Crystal, Space group, Case, Theory, Remark, Calculated band gap [eV], observed
Ag2FLiO4S, P-42m, -, DFT-HSE06, -, 2.98, -
CaNPt, P42/mmc, -, r2SCAN+SOC, -, 0.00, -
Ru5Si4W, P4/mmm, -, r2SCAN+SOC, -, 0.00, -
BiNaS2, R-3m, -, HISS, -, 2.07, "BiNaS2 (alloy, Fm-3m): band gap = 1.4 eV (nanostructure, optical absorption)"
CsPbI3, I4/mcm, -, DD-r2SCANH, -, 2.73, -
Co2Ti2Y, Fmmm, -, DFT-HSE06, -, 0.00, -
AgCaSe3Y, Cmcm, -, DFT-HSE06, -, 2.12, -
LiAlO2, R-3m, -, SOGGA, -, 3.84, -
Ca4Se5Sr2Te, C2, -, DFT-HSE06, -, 2.82, -
Ge5Se4Te, I4/mmm, -, DFT (LDA), doubtful: so small a gap may close between the k-points, 0.02, -
Zr2CN4, P-3m1, -, DFT-PBEsol, -, 2.01, -
MgNOSc, P4/mmm, under 7.5 GPa, DFT (LDA), -, 0.63, -